MgNiSi in Cmcm
functional: DFT (r2SCAN)
theoretical band-gap energy: 0.00 eV

Ta3C2N in R-3m
functional: DFT (PBE)
magnetic moment per atom: 0.00 μ_B/atom

V₂P in P6̄2m
functional: DFT (r2SCAN)
D_calc: 5.90 g/cm^3
formation energy ΔE_cp relative to the most competing phases: 25 meV per atom
cohesive energy: 5.09 eV per atom
Fermi-level density of states: 0.35 per eV per atom

Ca₂CrOsO₆ in R3̄
functional: r²SCAN+U
maximum local magnetic moment: 2.28 μ_B
spontaneous magnetization: 0.00 T
energy of the lowest non-ferromagnetic order relative to the ferromagnetic state: -173 meV per magnetic atom

K3CrO4 in Fmm2
functional: r²SCAN+U
maximum local magnetic moment: 0.77 μ_B
spontaneous magnetization: 0.00 T
energy of the lowest non-ferromagnetic order relative to the ferromagnetic state: -1 meV per magnetic atom

NaCu₂Sb₂ in P4/nmm
functional: r²SCAN+rVV10
bulk modulus K: 65 GPa

Mn₂Pt₂SbTe in P4̄m2
functional: DFT (r2SCAN)
formation enthalpy: -0.55 eV per atom

Cr₂VO₅ in C2/c
functional: r²SCAN+U
formation enthalpy: -2.37 eV per atom

Cu₃TeS₄ in P4̄3m
functional: DFT (PBE)
V/N: 20.4 Å³ per atom

NaMn₃O₆ in Cmcm
functional: r²SCAN+rVV10
maximum local magnetic moment: 3.18 μ_B
spontaneous magnetization: 0.00 T
energy of the lowest non-ferromagnetic order relative to the ferromagnetic state: -36 meV per magnetic atom

RaSr₂Bi₂ in Pnma
functional: hybrid DFT (HSE06)
theoretical band-gap energy: 0.47 eV

elpasolite Cs₂NaMoCl₆, bands: r2scan
functional: constrained RPA (on r²SCAN's bands without spin)
partially screened Coulomb interaction U of the frontier d bands (cRPA): 3.9 eV
Hund's exchange J_H of the frontier d bands from constrained RPA: 0.30 eV
cRPA U/W ratio of the frontier d bands: 10.81
ratio of the intersite electron-transfer energy cost to the hopping-induced orbital broadening: 12.93

ScMoO₃ in R3c
functional: DFT (r2SCAN)
D_calc: 5.36 g/cm^3
cohesive energy: 6.39 eV per atom

Ba₄Cd₃O₄S₃ in R3m
functional: hybrid DFT (HSE06)
theoretical min. direct gap: 3.02 eV

SrTiSiO₅ in C2/c
functional: DFT (r2SCAN)
D_calc: 4.15 g/cm^3
formation energy ΔE_cp relative to the most competing phases: 4 meV per atom
cohesive energy: 6.47 eV per atom

Ni₅O₈ in R3̄m
functional: r²SCAN+U
D_calc: 5.25 g/cm^3
formation energy ΔE_cp relative to the most competing phases: 60 meV per atom

PuSiO₄ in I4₁/amd
functional: DFT (r2SCAN)
formation enthalpy: -3.24 eV per atom

NiBe₇B in R3m
functional: DFT (r2SCAN)
rigidity modulus: 77 GPa
Young modulus: 196 GPa

Sr₃CaSiI₄ in C2/m
functional: hybrid DFT (HSE06)
theoretical min. direct gap: 0.88 eV

thiogallate-type Hg₂GeSe₄
functional: DFT (PBE)
formation enthalpy: -0.24 eV per atom

Li₃AlCrN₄ in I4̄
functional: DFT (r2SCAN)
magnetic moment per atom: 0.00 μ_B/atom

AgSbBr₆ in R3̄
functional: HSEsol
magnetic moment per atom: 0.00 μ_B/atom

3R-MoTe₂ in R3m
functional: r²SCAN+D4
formation enthalpy: -0.31 eV per atom
experimental value: MoTe2 (P21/m): formation enthalpy -84 kJ/mol, or -0.2902 eV/atom (powder, 298.15 K, quoted from O'Hare and Hope)

Hf₃Ta₂O₁₁ in P2₁/c
functional: hybrid DFT (HSE06)
theoretical band-gap energy: 4.94 eV

NdTcB₂O₈ in P1̄, spin polarization neglected
functional: r²SCAN+rVV10
D_calc: 3.93 g/cm^3

Ti₂Pd₂In in P4/mbm
functional: DFT (r2SCAN)
rigidity modulus: 41.6 GPa
Young modulus: 114 GPa

NaMn₄SbSe₃ in Imm2
functional: DFT (r2SCAN)
D_calc: 4.43 g/cm^3
cohesive energy: 3.39 eV per atom

K2WTcO6 in Fm-3m
functional: r²SCAN+rVV10
formation enthalpy: -2.20 eV per atom

scheelite-type NaLaW₂O₈ in I4̄, gap: HSE06, wavelength: 589, thickness: 500
functional: an independent-particle absorption spectrum (r²SCAN, shifted to HSE06's gap)
theoretical absorption onset relative to the band gap: 0.11 eV
spread in the absorption edge across light polarizations: 0.09 eV
absorption coefficient at 589 nm: 0.00 per μm
photovoltaic efficiency limit for an absorber thickness of 500 nm: 0.0 %
589 nm refractive index: 2.01
optical birefringence at 589 nm: 0.038
experimental value: NaLaW2O8 (I41/a): refractive index 1.95 (single crystal, approximate, 1% Nd-doped laser crystal)

CdZn₃Te₄ in I4̄2m
functional: HSEsol
theoretical min. direct gap: 1.99 eV
D_calc: 5.79 g/cm^3
formation energy ΔE_cp relative to the most competing phases: 5 meV per atom

Si₂BON₃ in P6̄2c
functional: DFT (r2SCAN)
V/N: 12.0 Å³ per atom

Th5OsAs4 in P4/nmm
functional: DFT (r2SCAN)
magnetic moment per atom: 0.00 μ_B/atom